cubic KLaBiScO6 (space group F-43m); HSE; calculated lowest direct bandgap: 3.94 eV
trigonal rhodium monotelluride (RhTe) (space group P-3m1); r²SCAN+D4; atomic volume: 24.6 Å3/atom [lab value: RhTe (P63/mmc): volume = 19.51 Å³/atom (diffraction)]
cubic scandium nitride; the RPA on formation and cohesion (on PBE's orbitals); random-phase-approximation (RPA) formation energy: -2.07 eV/atom; atomisation energy per atom within the random phase approximation (RPA): 6.30 eV/atom [lab value: formation enthalpy = -75 kcal/mol (298 K), cohesive energy = 6.7 eV per atom (rock-salt)]
cubic NaBaBi (space group F-43m); HSE; calculated bandgap energy: 1.27 eV
Eu2CoAl6 (space group Fm-3m); GGA-PBE; atomic volume: 19.0 Å3/atom
triclinic Li7Fe2O9 (space group P1); r²SCAN+U; maximum local magnetic moment: 2.56 Bohr magnetons; saturation magnetisation μ_0M_s: 0.00 T; energy of the lowest non-ferromagnetic order relative to the ferromagnetic state: -14.7 meV per magnetic atom
monoclinic FeNbI6 (space group C2); r²SCAN+U; net magnetization: 0.38 μ_B/atom
GdScAl6 (space group Fm-3m); r²SCAN; calculated density: 4.16 g/cm³; crystal binding energy relative to isolated atoms: 4.13 eV/atom; density of states at the Fermi level: 0.272 per eV per atom